Within PET-OMat-S (machine-learned potential), omega-Ti (+0.5% strain applied along the [0001] axis) is found to have a volume of 17.2 Å³ per atom. In the lab, unstrained Ti (P63/mmc) shows a volume of 17.66 Å³/atom (diffraction).
Within PET-OMat-S (machine-learned potential), V6RuCo (Pm-3) is found to have a longitudinal speed of sound in a polycrystal of 6.702 km/s, a transverse speed of sound in a polycrystal of 3.498 km/s and an elastic Debye temperature of 494.3 K.